Simulation summary

## calcium peroxide (CaO2) (Immm)
r2SCAN results
calculated E_gap: 2.47 eV

## NiSiGe (F-43m)
PBEsol results
single-crystal elastic constant C44: 50.76 GPa
unscreened plasma energy averaged over polarisation directions: 6.200 eV
product of resistivity and electron mean free path, averaged over directions: 11.02 10⁻¹⁶ Ω m²
Poisson's ratio ν_H in the Hill approximation: 0.363
longitudinal acoustic velocity (polycrystalline average): 5.584 km s⁻¹
S-wave velocity of the polycrystalline material: 2.592 km s⁻¹

## ruthenium disulfide (RuS2) (P42/mnm)
MACE-MPA-0 (machine-learned potential) results
mean atomic volume: 17.5 Å³/atom
expt.: RuS2 (Pa-3): volume = 14.72 Å³/atom (diffraction)

## FeNiPd2P2 (P-4m2)
r2SCAN results
a-axis lattice constant: 3.587 Å
c-axis lattice parameter: 5.853 Å
mass per unit volume: 8.585 g/cm³
mean NN distance: 2.250 Å
average bond length from Ni to its 4 closest atoms: 2.216 Å

## AlTiMg2 (F222)
LDA results
DOS within ~0.4 eV of E_F: 1.179 states/eV per atom
largest on-site spin moment: 0.000 Bohr magnetons

## Al4In3P3As4 (R3m)
PBEsol results
bulk modulus K: 69 GPa

## LiGaSe2 (P-4m2)
PBEsol results
remark: doubtful
harmonic average of the effective mass of holes over crystal directions: 0.437 m_e

## W4SiC3 (Fmm2)
RPA@r²SCAN results
formation energy per atom: 0.19 eV per atom

## CuAl2-type NiTa2 (I4/mcm)
MS-PBEl results
DOS within ~0.4 eV of E_F: 0.886 states/eV per atom

## HfTa2NbC4 (P4/mmm)
HSE06 results
remark: doubtful: it includes the strain energy of another functional's geometry
formation energy per atom: -0.82 eV per atom

## SnHf3 (Pm-3n)
PBEsol results
mean atomic volume: 21.0 Å³/atom

## HgZr5 (P4/mmm)
MACE-MPA-0 (machine-learned potential) results
lowest zone-center optical phonon frequency (negative if imaginary): 52.93 cm^-1

## RhRuFeGe (F-43m)
SevenNet-0 (machine-learned potential) results
formation energy per atom: -0.28 eV per atom

## akimotoite (magnesium metasilicate), +0.75% axial strain in the [1-100] direction
r2SCAN results
mean atomic volume: 8.8 Å³/atom
expt.: unstrained MgSiO3 (R-3): volume = 8.75 Å³/atom (diffraction)

## Ga3P2As (P3m1)
GFN1-xTB (tight binding) results
mean atomic volume: 23.0 Å³/atom

## 4Hb-TaS2 (P63/mmc), +0.5% biaxial strain in the (0001) plane
MVS results
DOS within ~0.4 eV of E_F: 0.511 states/eV per atom